compound  space group  system  method  result  observed
Cu₂NiSe₃  P6̄m2, No. 187  -  SevenNet-0 (machine-learned potential)  formation energy per atom -0.12 eV per atom  -
MoZrCN  P4/mmm, No. 123  -  r²SCAN  V/N 11.3 Å3/atom  -
Al6Te7  P21/m  on the lattice of Al6Se7  PBEsol  density of states N(E) averaged over approximately E_F ± 0.4 eV 0.227 states/eV per atom  -
hexagonal BN  -  initial space group P63/mmc  GW (G0W0 from PBE)  calculated E_g^dir 5.110 eV  BN (hexagonal (h-BN), P63/mmc): smallest direct gap = 6.4 eV (film, 300 K, photocurrent spectroscopy)